First-principles data

1. CoCuIn [P6$_3$/mmc]: MACE-MPA-0 (machine-learned potential) volume 14.6 Å³/atom
2. YScN2 [C2/m], R-3m order: PET-OMat-S (machine-learned potential) volume 13.1 Å³/atom
3. 2H delafossite CuAlO$_2$: PET-MAD-S 1.6 (machine-learned potential) volume 9.9 Å³/atom; vs experiment: volume 9.99 Å³/atom (diffraction)
4. rock-salt LaP [Fm-3m], +1.5% biaxial strain in the (001) plane: GGA-PBEsol volume 27.4 Å³/atom; vs experiment: unstrained LaP (Fm-3m): volume 27.34 Å³/atom (diffraction)
5. Ge [Ia-3], P = 2 GPa: GGA-PBEsol volume 20.4 Å³/atom; vs experiment: Ge (Fd-3m) at ambient pressure: volume 22.63 Å³/atom (298 K, diffraction)
6. monoclinic Ga2S3 [Cc]: MACE-MPA-0 (machine-learned potential) volume 23.0 Å³/atom; vs experiment: volume 21.34 Å³/atom (294 K, diffraction)
7. AgNiAsCl [R3m]: SevenNet-0 (machine-learned potential) (remark: doubtful: it relaxed to a cell whose proportions differ from the given one's by over 8%) volume 17.9 Å³/atom
8. YCr6Ge6 [P6/mmm], -0.5% uniaxial strain along [0001]: PET-OMAD-S (machine-learned potential) volume 13.9 Å³/atom